| compound | symmetry | system | functional | remark | volume [Å³ per atom] | observed |
|---|---|---|---|---|---|---|
| Ni3InSnS2 | R-3m | -0.75% biaxial strain in the (0001) plane | HSE06 | - | 15.9 | - |
| ordered Ta2.75Nb0.25Cr | Pm-3m | uniaxial [111] strain of +1% | PBEsol | - | 16.1 | - |
| RhYH6 | R-3m | - | TPSS | - | 8.1 | - |
| Cu2ThK2S4 | C2/m | - | HSE06 | - | 23.4 | - |
| BiFe2SbO8 | Immm | - | HSE06 | - | 11.5 | - |
| ordered In0.5Al0.5P0.25As0.75 | Cmmm | - | PET-OMat-S (machine-learned potential) | - | 20.7 | - |
| SnSrO2Br2 | P4mm | - | rev-vdW-DF2 | - | 20.8 | - |
| Cu2TeBr6 | R-3 | - | r2SCAN+D3(BJ) | - | 27.9 | - |
| Al5CoRu5Nb | I-4m2 | - | HSEsol+SOC | - | 13.0 | - |
| Au4Ag2Li3 | C2/m | - | PET-OMat-S (machine-learned potential) | - | 16.7 | - |
| C23H11F5O2S2 | P-1 | at 1.5 GPa | r2SCAN+D3(BJ) | doubtful: the cell isn't fully relaxed | 9.7 | C23H11F5O2S2 (P-1) at ambient pressure: volume = 11.21 Å³/atom (293 K, diffraction) |
| Sn2CoSi2 | C2/m | - | MACE-MPA-0 (machine-learned potential) | - | 18.3 | - |
| epsilon-Ti2N | P42/mnm | - | SevenNet-l3i5 (machine-learned potential) | - | 12.4 | volume = 12.37 Å³/atom (diffraction) |
| SbGaF6 | R-3 | - | PBEsol | - | 14.7 | - |
| MoCs2I6 | P-3m1 | - | PBEsol | - | 39.8 | - |
| Fe3Au5 | Cmmm | - | PET-OMat-S (machine-learned potential) | - | 16.0 | - |
| delta-Al3Ni2 | P-3m1 | - | r2SCAN | - | 13.5 | - |
| Bi2Sr2O2Se3 | C2/m | (001) in-plane biaxial strain of +3% | MACE-MPA-0 (machine-learned potential) | - | 26.6 | unstrained Bi2Sr2O2Se3 (P21/c): volume = 24.33 Å³/atom (295 K, diffraction) |
| Cr5Nb | Cmmm | - | PBEsol | - | 12.2 | - |
| PtCu5TaTi | Pmm2 | - | r2SCAN | - | 13.6 | - |
| SrLi2GeSe4 | I-42m | at a pressure of 1 GPa | r2SCAN | - | 23.7 | - |
| HfSiO4 | Cmmm | - | PBEsol | - | 10.1 | HfSiO4 (I41/amd): volume = 10.73 Å³/atom (diffraction) |
| TaBaO3 | Pm-3m | - | SevenNet-l3i5 (machine-learned potential) | - | 14.1 | - |
| FeMnYGe2 | I-4m2 | (001) in-plane biaxial strain of +0.75% | LDA | - | 15.5 | - |